Computed values

formula; symmetry; system; method; remark; result; experiment
h-zirconium ruthenium phosphide; No. 189; -; DFT-r2SCAN; doubtful; "ab-plane electron-phonon resistivity at 300 K 612.4 μΩ cm; c-axis ρe-ph at 300 K 117.7 μΩ cm; EPC constant λ 2.412; average distance an electron travels between collisions at 300 K 0.726 nm"; electron–phonon coupling constant = 0.79 (by McMillan's formula, from Tc and the specific-heat Debye temperature)
RuTa₂; No. 123; -; DFT-PBEsol; -; average volume per atom 16.2 Å³ per atom; -
GeAs2Te4; R-3m; +2.4% biaxial strain in the (0001) plane, other dimensions held; LDA (VWN); -; theoretical VBM–CBM gap 0.21 eV; -
KAsF₆ (potassium hexafluoroarsenate); No. 148; +3% strain along [0001], no Poisson relaxation; DFT-PBEsol; -; static dielectric constant 8.5; -